Calculated properties

PBEsol gives D019 GaTi$_{3}$ (space group P6$_{3}$/mmc) (+1.5% shear strain between [11-20] and [0001]) a ⟨d$_{NN}$⟩ of 2.756 Å, a min. Ti–1NN distance of 2.747 Å and a distance from Ti to its farthest first-shell neighbor of 2.867 Å.
PBE predicts that Cr$_{4}$GaCuS$_{8}$ (space group F$\bar{4}$3m) (+2% uniaxial strain along [111], other dimensions held) has a ⟨d$_{NN}$⟩ of 2.351 Å, a min. Cr–1NN distance of 2.380 Å and a distance from Cr to its farthest first-shell neighbor of 2.460 Å.
PBE gives a sheet of SnGeSSe (+2% uniaxial strain along a shortest lattice vector) a calculated band gap of 1.05 eV.
MACE-MPA-0 (machine-learned potential) gives Mg$_{2}$Ca$_{2}$Li$_{2}$O$_{5}$ (space group P$\bar{3}$m1) a formation energy from the elements of -2.63 eV per atom.
PBEsol gives ordered Hf$_{0.5}$Ti$_{0.5}$Si$_{2}$ (space group Amm2) (-0.75% uniaxial strain along [100]) a DOS near E$_{F}$ (about ±0.2 eV) of 0.234 states/eV per atom, an elastic strain energy of 0.769 meV atom⁻¹ and a tension-positive uniaxial stress of -1.873 GPa.
PBE gives PdSi (space group Pmmn) (on the lattice of NiSi) a lowest zone-centre optic mode frequency (negative when imaginary) of 186.3 cm⁻¹.
r2SCAN predicts that B2 ZnAu (space group Pm$\bar{3}$m) (at 15 GPa) has an atomic volume of 14.4 Å^3/atom. As measured, ZnAu (Pm-3m) at ambient pressure has a volume of 16.23 Å³/atom (diffraction).
PBEsol gives Hf$_{2}$LaNaO$_{6}$ (space group I$\bar{4}$2m) (+2% uniaxial strain along [001]) (remark: doubtful) an average electron effective mass of 1.66 m_e.
LDA gives NiAs-type PtSn (space group P63/mmc) a DOS near E$_{F}$ (about ±0.2 eV) of 0.383 states/eV per atom and an average v$_{F}$ of 9.315 10⁵ m/s.
PBEsol gives La$_{2}$CaS$_{4}$ (space group I$\bar{4}$2d) (-2% biaxial strain in the (001) plane) a lowest zone-centre optic mode frequency (negative when imaginary) of 95.56 cm⁻¹.
PBE predicts that Sn$_{2}$GeC (space group Pm) has a calculated band gap of 0.00 eV.
GFN1-xTB (tight binding) gives a sheet of Mo2SSe3 (+1% uniaxial strain along a shortest lattice vector) (remark: without LO-TO splitting) a maximum zone-center phonon frequency (no LO-TO splitting) of 354 cm⁻¹.
r2SCAN gives MgSnCd$_{2}$O$_{4}$ (space group P4mm) (at 2.5 GPa) a calculated band gap of 0.71 eV.
PBE0@PBE predicts that ordered MoS$_{0.75}$Se$_{1.25}$ (space group P3m1) (-0.8% biaxial strain in the (0001) plane) has a calculated band gap of 1.59 eV.
PBE gives IrTiSr$_{2}$S$_{6}$ (space group I4/m) (at 6 GPa) an atomic volume of 19.6 Å^3/atom.
PBE+D3(BJ) predicts that PbSnPAs (space group R3m) (on the lattice of PbSnPSb) has a ⟨d$_{NN}$⟩ of 2.635 Å and an average As-site bond length (3 nearest neighbors) of 2.737 Å.